Simulation summary

At the DFT-LDA level, GaInN5Sc3 in I4mm, No. 107 (remark: doubtful: it includes the strain energy of another functional's geometry) shows an enthalpy of formation of -1.4 eV/atom.

According to DFT (PBEsol), BFe in Pnma, No. 62 has a lattice parameter along the a axis of 5.312 angstrom, a b-axis lattice constant of 2.937 angstrom, a lattice parameter c of 3.953 angstrom, a crystallographic density D_x of 7.178 g/cm^3 and an average distance from each atom to its closest neighbor of 1.953 angstrom. Experimentally, it has a = 5.502, b = 2.948, c = 4.06 Å (300 K, diffraction, on the paper's own axes) and a density of 6.706 g/cm³ (X-ray).

At the r2SCAN meta-GGA level, Ba2Cu4O8Y in Cmmm, No. 65 shows a N(E) within ~0.4 eV of E_F of 0.222 states/eV per atom.

According to r2SCAN+rVV10, GeO10Zr4 in I4/mmm, No. 139 (cell parameters taken from HfZr4O10) has a computed lowest direct bandgap of 0.779 eV.

According to DFT (PBE), CdCuO8W2 in P2, No. 3 has a mean atomic volume of 12 Å³/atom.

At the SevenNet-l3i5+D3(BJ) (machine-learned potential) level, CdMgSe2 in P3m1 shows a mean atomic volume of 27 Å³/atom.

According to PW91, CNTi2 in R-3m, No. 166 (cell parameters taken from Zr2CN) has a N(E) within ~0.2 eV of E_F of 0.459 states/eV per atom and a Fermi velocity averaged over the Fermi surface of 4.579 10⁵ m/s.

According to DFT-LDA, Br2Mn in C2/m, No. 12 (strained +4.5% in shear between [010] and [001]) has a net spin moment of 0.0 μ_B/atom.

According to DFT (PBE), CsHg4As3 in P4/mmm (remark: doubtful) has a mean atomic volume of 29 Å³/atom.

At the DFT (PBE) level, AlInO3 in R32, No. 155 shows a static dielectric constant of 14.

At the PET-OMat-S (machine-learned potential) level, O3Sc2 in C2/m, No. 12 (under uniaxial strain of -1.2% in the [001] direction) shows an E_strain of 1.077 meV/atom and an axial stress under uniaxial loading (tensile positive) of -2.359 GPa.

At the DFT (PBEsol) level, NbO2 in I41/amd, No. 141 (at 3 GPa) shows a N(E) within ~0.2 eV of E_F of 0.250 states/eV per atom.